r2SCAN gives AlAuHf (P6<sub>3</sub>mc, No. 186) (treated as non-magnetic) a volume of 20 Å³/atom.
r2SCAN gives Zn<sub>3</sub>Be<sub>2</sub>Ni<sub>3</sub> (P4/mmm, No. 123) a density of 7.54 g/cm³, a cohesive energy of 3.53 eV/atom and a states at Fermi level of 0.28 per eV per atom.
HSE06 gives InAlP2 (Pmc21) a theoretical band gap of 2.2 eV. In the lab, In0.5Al0.5P (zincblende random alloy, F-43m) shows a smallest direct gap of 2.6 eV (film, low-temperature optical absorption).
r2SCAN gives Ga<sub>3</sub>Ni<sub>4</sub>Hf (Im-3m, No. 229) a formation energy of -0.3 eV/atom.
r2SCAN gives AlHfAu<sub>2</sub> (Fm-3m, No. 225) a magnetic moment of 0.0 μB/atom.
r2SCAN predicts that Lu<sub>2</sub>CaH<sub>6</sub> (I4/mmm, No. 139) has a formation energy of -0.7 eV/atom.
PBE predicts that Sb<sub>2</sub>O<sub>3</sub> (Pna2<sub>1</sub>, No. 33) has a density of 3.96 g/cm³, an energy above competing phases of 68 meV/atom and a cohesive energy of 4.17 eV/atom. Experiment gives Sb2O3 (phase not stated) a cohesive energy of 4.0547 eV per atom (0 K). Experiment gives Sb2O3 (valentinite, Pccn) a density of 5.844 g/cm³ (X-ray).
r2SCAN predicts that La2Mn2Ge3Si (I-4m2) has a volume of 21 Å³/atom.
r2SCAN predicts that AlMgKF<sub>6</sub> (P4/nmm, No. 129) has a formation energy of -3.6 eV/atom.
r2SCAN+rVV10 gives ThMgSe<sub>3</sub> (Pnma, No. 62) a volume of 24 Å³/atom.
r2SCAN+U gives FeWCl5 (C2/m) a volume of 25 Å³/atom. Experiment gives FeWCl5 (C2/c) a volume of 22.21 Å³/atom (298 K, diffraction).
r2SCAN+rVV10 predicts that CdHgTe<sub>2</sub> (Cmmm, No. 65) has a density of 6.45 g/cm³, an energy above competing phases of 62 meV/atom and a cohesive energy of 2.05 eV/atom.
r2SCAN predicts that CuVSi<sub>2</sub> (P4/nmm, No. 129) has a bulk modulus of 169 GPa.
r2SCAN+rVV10 gives Ru<sub>2</sub>ScSb (Fm-3m, No. 225) a volume of 16 Å³/atom.
r2SCAN gives MnF<sub>3</sub> (Pm-3m, No. 221) a largest atomic moment of 3.38 μB, a magnetisation of 0.83 T and a lead of parallel spins over the best other order of 102 meV per magnetic atom. In the lab, MnF3 (monoclinic, C2/c) shows an ordered moment of 4 μB (for Mn, 4.2 K).
r2SCAN+rVV10 gives NiPoI6 (R3) a density of 5.64 g/cm³, an energy above competing phases of 7 meV/atom and a cohesive energy of 2.27 eV/atom.
r2SCAN predicts that Al<sub>3</sub>Fe<sub>2</sub>NaO<sub>9</sub> (P-3, No. 147) has a volume of 10 Å³/atom.
DD-r2SCANH with spin-orbit coupling predicts that BaSrPtH6 (Pbam) has an excess of the least direct gap over the band gap by DD-r2SCANH of 0.02 eV.
r2SCAN predicts that TiPbNa<sub>2</sub>O<sub>4</sub> (C2, No. 5) (treated as non-magnetic) has a theoretical band gap of 3.5 eV.
PBEsol gives Pd<sub>2</sub>CaKH<sub>6</sub> (Fm-3m, No. 225) a density of 4.86 g/cm³ and a states at Fermi level of 0.15 per eV per atom.
r2SCAN gives RhLa<sub>2</sub>NaO<sub>6</sub> (P2<sub>1</sub>/c, No. 14) a volume of 13 Å³/atom.
r2SCAN predicts that Ni<sub>2</sub>K<sub>5</sub>O<sub>6</sub> (C2/m, No. 12) has a density of 2.82 g/cm³, an energy above competing phases of 30 meV/atom and a cohesive energy of 3.66 eV/atom.
r2SCAN gives CoCa<sub>4</sub>O<sub>5</sub> (P2<sub>1</sub>/m, No. 11) a magnetic moment of 0.0 μB/atom.
r2SCAN+rVV10 predicts that Na4TlBr5 (Immm) has a density of 4.11 g/cm³, an energy above competing phases of 32 meV/atom and a cohesive energy of 3.03 eV/atom.
HSE06 predicts that VRhO<sub>4</sub> (Cm, No. 8) has a theoretical least direct gap of 1.27 eV.
r2SCAN+rVV10 predicts that CaBa<sub>2</sub>Br<sub>6</sub> (I4/m, No. 87) has a theoretical least direct gap of 4.13 eV.
r2SCAN+U gives V<sub>2</sub>NiCaO<sub>5</sub> (C222<sub>1</sub>, No. 20) a formation energy of -2.4 eV/atom.
r2SCAN predicts that Al<sub>2</sub>Pt<sub>5</sub>Y (I4/mmm, No. 139) has a density of 14.70 g/cm³, an energy above competing phases of -43 meV/atom, a cohesive energy of 6.10 eV/atom and a states at Fermi level of 0.20 per eV per atom.
r2SCAN+D4 gives As<sub>4</sub>S<sub>4</sub>N<sub>2</sub>H<sub>6</sub> (P1, No. 1) a volume of 18 Å³/atom.
HSEsol predicts that Cs2MgHgF6 (Fm-3m) has a formation energy of -2.7 eV/atom.
PBE gives Os<sub>3</sub>Ge<sub>7</sub> (Im-3m, No. 229) a magnetic moment of 0.0 μB/atom.
PBE gives Cs2NiAs2 (Cmcm) a formation energy of -0.4 eV/atom.